Simulation summary

[GGA-PBEsol] wurtzite mercuric telluride, (11-20)-plane biaxial strain: -0.75%: lowest optical-branch frequency at the BZ center (negative for an imaginary mode) = 16.35 cm-1
[GGA-PBEsol] La2FeSiO6 in P4/mmm: density = 6.995 g cm⁻³, mean NN distance = 1.974 Å, a = 3.741 Å, lattice constant c = 7.763 Å, ⟨d⟩ from the Fe site to its 4 NNs = 1.871 Å
[r²SCAN] WNb3S8 in Cmmm, P = 6 GPa: density of states within about 0.4 eV of the Fermi energy = 0.534 states/eV per atom
[GGA-PBEsol] BiTaO4 in Pmn21: calculated lowest direct bandgap = 2.703 eV [expt.: BiTaO4 (P-1): band gap = 3.06 eV (powder, UV-vis diffuse reflectance)]
[GGA-PBEsol] MgAl2H8 (magnesium aluminum hydride), 2D slab, +1.5% equibiaxial in-plane strain: energy difference ΔE with respect to the unstrained lattice = 0.522 meV atom⁻¹, mean in-plane 2D stress (positive = tensile) = 0.371 N/m
[PBE+D3(BJ)] ordered In0.75Ga0.25Se in P3m1: elastic stiffness coefficient c13 = 11.23 GPa, elastic stiffness coefficient c33 = 37.52 GPa, elastic stiffness coefficient c44 = 8.53 GPa
[PET-OMAD-S (machine-learned potential)] ordered Sn1.5Si0.5C3 in R3m: ΔHf = 1.4 eV/atom
[rSCAN] zinc-blende nickel(II) oxide: mean atomic volume = 11 Å^3/atom [expt.: NiO (Fm-3m): volume = 9.11 Å³/atom (diffraction)]
[GW (G0W0 from PBEsol)] SiSe2 (silicon diselenide) in P3_121, (0001)-plane biaxial strain: -1%: calculated lowest direct bandgap = 2.322 eV
[LDA] MoWNb2S8 in Pmm2, (010)-plane biaxial strain: +1%: density of states within about 0.4 eV of the Fermi energy = 0.381 states/eV per atom
[LDA] rutile-type silicon dioxide: Voigt–Reuss–Hill shear modulus = 219.9 GPa, aggregate Young's modulus Y (VRH) = 534.5 GPa, elastic stiffness coefficient c11 = 450.8 GPa, elastic stiffness coefficient c12 = 225.9 GPa, elastic stiffness coefficient c13 = 192.4 GPa [expt.: shear modulus = 220 GPa (stishovite, 298 K, Voigt-Reuss-Hill average), Young's modulus = 536.16 GPa (stishovite, 298 K, isotropic aggregate average from single-crystal elastic constants), C11 = 455 GPa (single crystal, Brillouin scattering), C12 = 199 GPa (single crystal, Brillouin scattering), C13 = 203 GPa (stishovite (rutile structure), 298 K)]
[r²SCAN] MgAg in Cmcm (remark: without LO-TO splitting): highest Γ-point phonon frequency = 226 cm-1